Simulation summary

- alpha-GeTe, neutral germanium-on-tellurium antisite defect, 32-atom supercell: DFT (PBEsol) largest atomic spin magnetic moment 0.004 μB
- K2MgMnF6 [C2/m]: DFT (PBE) largest atomic spin magnetic moment 4.189 μB
- rock-salt MgS [Fm-3m], neutral Mg vacancy, 54-atom cell: PBE0 largest atomic spin magnetic moment 0.107 μB
- CsMnSb [P4/nmm]: r2SCAN meta-GGA largest atomic spin magnetic moment 4.113 μB [measured: ordered moment = 4.31 μB (for Mn, at 10 K, by neutron diffraction)]
- monoclinic Li2VAlO4 [P2/m, No. 10]: DFT (PBE) largest atomic spin magnetic moment 1.798 μB
- hexagonal Ca6MnN5 [P6_3/mcm, No. 193]: DFT (PBE) largest atomic spin magnetic moment 1.806 μB
- Li2MnF6 [P42/mnm]: PBEsol+U largest atomic spin magnetic moment 2.878 μB
- NaLaO2 [R-3m], Zn substituting for Na, 1 in 7: DFT (PBEsol) largest atomic spin magnetic moment 0.230 μB
- tetragonal MgMnTe2 [P-4m2, No. 115]: DFT (PBEsol) largest atomic spin magnetic moment 4.327 μB
- tetragonal Sr2NiTeO6 [I4/m, No. 87]: r2SCAN meta-GGA (remark: not the ground state) largest atomic spin magnetic moment 1.668 μB
- hexagonal GdCl3 [P6_3/m, No. 176]: DFT-LDA largest atomic spin magnetic moment 6.931 μB
- orthorhombic Hf3ZrO8 [Pmm2, No. 25], niobium replacing hafnium (site 2 of 2), on 1 of 6 sublattice sites: DFT (PBEsol) largest atomic spin magnetic moment 0.731 μB
- tapiolite FeTa2O6, (100) facet, 7.2 Å thin film: r2SCAN meta-GGA largest atomic spin magnetic moment 3.662 μB
- GeCrTe3, sheet: DFT (PBE) largest atomic spin magnetic moment 2.849 μB
- GdSb, (001) film, about 9 Å thick, with Lu for the outermost Gd: DFT-LDA largest atomic spin magnetic moment 6.773 μB
- trigonal WSSe [P3m1, No. 156], chlorine replacing sulfur (site 2 of 4), on 1 of 12 sublattice sites: r2SCAN+D3(BJ) largest atomic spin magnetic moment 0.208 μB